SiSbTe3 (space group R-3), sheet, 2 layers by DFT (LDA) -> calculated minimum vertical band gap 0.976 eV [measured: bulk SiSbTe3 (R-3): band gap = 0.6 eV (powder, optical absorption edge)]
PbCdSnTe₃ (space group Imm2), (010) surface, 9.4 Å thick by BEEF-vdW -> calculated minimum vertical band gap 0.200 eV
InGaP₂ (space group Pmc2₁) by MGGAC -> calculated minimum vertical band gap 2.073 eV [measured: InGaP2 (alloy, F-43m): band gap = 1.9 eV (295 K)]
Tl₂PdHgCl₆ (space group C2/m), (010) surface, 10.2 Å thick by HSE12s -> calculated minimum vertical band gap 3.187 eV
Zn₃SSe₂ (space group I-4m2), (100) surface, 5.9 Å thick by HISS+SOC -> calculated minimum vertical band gap 3.429 eV
InGa2AlSe6 (space group C2/c), (001) surface, 13.0 Å film by mBEEF -> calculated minimum vertical band gap 1.406 eV
Mo₃S₂Se₄ (space group Cm), two-dimensional (2D) nanosheet, 2-layer by HISS -> calculated minimum vertical band gap 1.603 eV, directionally averaged hole effective mass (harmonic mean) 1.054 m0
Rb2HOBr (space group P21/m), (010) surface, 8.8 Å film by DFT-HSE06 -> calculated minimum vertical band gap 4.598 eV
Sr₂BeP₂ (space group Cmc2₁) by DFT-HSE06 (remark: doubtful) -> calculated minimum vertical band gap 1.301 eV
Rb₂NbO₃F (space group I4mm) by GAM -> calculated minimum vertical band gap 2.512 eV
AcTlSe₂ (space group R-3m), (11-20) surface, 6.8 Å thick by sX-LDA -> calculated minimum vertical band gap 1.080 eV
Pb₂Ti₃O₈ (space group C2/m) by DFT-PBEsol -> calculated minimum vertical band gap 1.723 eV
CdZnS₂ (space group Pmc2₁), (010) surface, 13.8 Å thick by DFT-HSE06 -> calculated minimum vertical band gap 2.776 eV
Li₂TeCl₆ (space group P-31m) by r2SCAN+D3(BJ)-ATM -> calculated minimum vertical band gap 2.955 eV
MgAcReO₆ (space group P312), (11-20) surface, 5.2 Å thick by DFT-PBEsol -> calculated minimum vertical band gap 1.579 eV
α-UO₃ (space group P-3m1), (10-10) surface, 19.5 Å thick by DFT-PBEsol -> calculated minimum vertical band gap 1.789 eV [measured: bulk UO3 (P21): band gap = 2.17 eV (experimental value quoted from Idriss)]
In3Ga2P2As3 (space group Cm), (010) surface, 4.1 Å film by HISS -> calculated minimum vertical band gap 2.693 eV
InGa₄AlSb₆ (space group Cm), (010) surface, 6.5 Å thick by HISS+SOC -> calculated minimum vertical band gap 1.728 eV
MgSc₂SnO₆ (space group P-3m1), (10-10) surface, 5.8 Å thick by DFT-PBEsol -> calculated minimum vertical band gap 1.537 eV
B₅P₂AsSb₂ (space group R3m), (11-20) surface, 3.4 Å thick by MS0 -> calculated minimum vertical band gap 1.779 eV
FrCdP (space group P4/nmm), (101) surface, 8.0 Å thick by N12-SX -> calculated minimum vertical band gap 0.741 eV
Cd₅ZnO₆ (space group C2/m) by HISS -> calculated minimum vertical band gap 2.061 eV
Na2CdSiSe4 (space group I-4) by HSEsol -> calculated minimum vertical band gap 2.966 eV
Zr₄SnSe₁₀ (space group C2/m), two-dimensional (2D) nanosheet, 1-layer by HSE12s -> calculated minimum vertical band gap 1.346 eV